Calculated properties

When GdPt₂ [Pnma] is calculated with r2SCAN (remark: the magnetic order is undecided), the maximum atomic magnetic moment μ_max is 7.03 Bohr magnetons, the magnetization is 1.40 T, the absolute value of the spin polarization at E_F is 6 % and the energy gain of the FM state over the most stable alternative spin configuration is 3 meV per magnetic atom. In experiments on GdPt2 (Fd-3m), the net moment is 2.33 μB/atom (roughly, by magnetic measurements). When FeAl₂VO₆ [R3] is calculated with r2SCAN, the maximum atomic magnetic moment μ_max is 3.78 Bohr magnetons, the magnetization is 0.38 T and the energy gain of the FM state over the most stable alternative spin configuration is -139 meV per magnetic atom. We ran r2SCAN on K₄BeMnS₄ [P4₂/mmc] and found that its maximum atomic magnetic moment μ_max is 4.01 Bohr magnetons, its magnetization is 0.00 T and its energy gain of the FM state over the most stable alternative spin configuration is -240 meV per magnetic atom. We ran r2SCAN+U on CuFeF5 [C2] (remark: the magnetic order is undecided) and found that its maximum atomic magnetic moment μ_max is 4.03 Bohr magnetons, its magnetization is 0.56 T and its energy gain of the FM state over the most stable alternative spin configuration is -10 meV per magnetic atom. We ran r2SCAN+U on BaLaTi₂O₆ [Fm3̄m] and found that its maximum atomic magnetic moment μ_max is 0.34 Bohr magnetons, its magnetization is 0.09 T, its absolute value of the spin polarization at E_F is 89 % and its energy gain of the FM state over the most stable alternative spin configuration is 15.3 meV per magnetic atom. We ran r2SCAN on Eu₂HOBr [Cmme] and found that its maximum atomic magnetic moment μ_max is 6.60 Bohr magnetons, its magnetization is 1.56 T, its absolute value of the spin polarization at E_F is 100 % and its energy gain of the FM state over the most stable alternative spin configuration is 10 meV per magnetic atom. When YCu₄O₈Cl [I4/mmm] is calculated with r2SCAN, the maximum atomic magnetic moment μ_max is 0.22 Bohr magnetons, the magnetization is 0.12 T, the absolute value of the spin polarization at E_F is 100 % and the energy gain of the FM state over the most stable alternative spin configuration is 5 meV per magnetic atom. We ran r2SCAN+U on Cs₃NiO₂(O₂)₂ [C2] and found that its maximum atomic magnetic moment μ_max is 0.79 Bohr magnetons, its magnetization is 0.00 T and its energy gain of the FM state over the most stable alternative spin configuration is -2 meV per magnetic atom. When HgVS2 [P2/c] is calculated with r2SCAN, the maximum atomic magnetic moment μ_max is 1.17 Bohr magnetons and the absolute value of the spin polarization at E_F is 82 %. We ran r2SCAN on RhVO4 [Cmmm] and found that its maximum atomic magnetic moment μ_max is 0.39 Bohr magnetons, its magnetization is 0.04 T, its absolute value of the spin polarization at E_F is 56 % and its energy gain of the FM state over the most stable alternative spin configuration is 6 meV per magnetic atom. When Ag3Ni2F7 [Cm] is calculated with r2SCAN+U, the maximum atomic magnetic moment μ_max is 1.73 Bohr magnetons, the magnetization is 0.00 T and the energy gain of the FM state over the most stable alternative spin configuration is -6 meV per magnetic atom. When SrMnCuGe2 [P42/mmc] is calculated with r2SCAN, the maximum atomic magnetic moment μ_max is 3.74 Bohr magnetons, the magnetization is 0.00 T, the absolute value of the spin polarization at E_F is 0.0 % and the energy gain of the FM state over the most stable alternative spin configuration is -83.8 meV per magnetic atom.